formula  symmetry  system  functional  result  expt.
InP  P63mc  on the lattice of InAs  HSE06 hybrid DFT  calculated band gap 0.61 eV  InP (P63mc): band gap = 1.42 eV (nanostructure, 300 K, photoluminescence)
Ta4Ge3  R3m  -  DFT (PBE)  density of states within about 0.2 eV of the Fermi energy 0.813 states/eV per atom  -
Y3MnCo2  I41/amd  -  DFT (PBE)  highest spin magnetic moment among all atomic sites 2.990 μB  -
M'-type YTaO4  -  +0.8% uniaxial strain along [100]  DFT (PBE)  cell length a 5.189 angstrom; lattice parameter b 5.521 angstrom; c-axis length 5.326 angstrom; mass density 7.316 g/cm3; average nearest-neighbor distance 1.993 angstrom; shortest center-to-vertex distance in the O coordination polyhedron 1.888 angstrom  YTaO4 (M' monoclinic, P2/c): density = 7.55 g/cm³ (lightly doped phosphor); YTaO4 (P2/c): a = 5.108 Å (powder XRD, on the paper's own axes)
ordered RuGe0.25Si0.75  R3  +4.5% biaxial strain in the (11-20) plane  r2SCAN meta-GGA  strain energy per atom 62.22 meV atom⁻¹; half-trace of the in-plane stress tensor (compression negative) 15.35 GPa  -
Ag3PbP7  P2_1/m  -  PET-OMat-S (machine-learned potential)  enthalpy of formation -0.03 eV atom⁻¹  -
Au2CuGe3  P-3m1  -  DFT (PBE)  enthalpy of formation 0.03 eV atom⁻¹  -
Y3Sc3InN7  R3m  +3% uniaxial strain along [0001], other dimensions held  DFT (PBE)  effective mass of electrons 0.32 m_e  -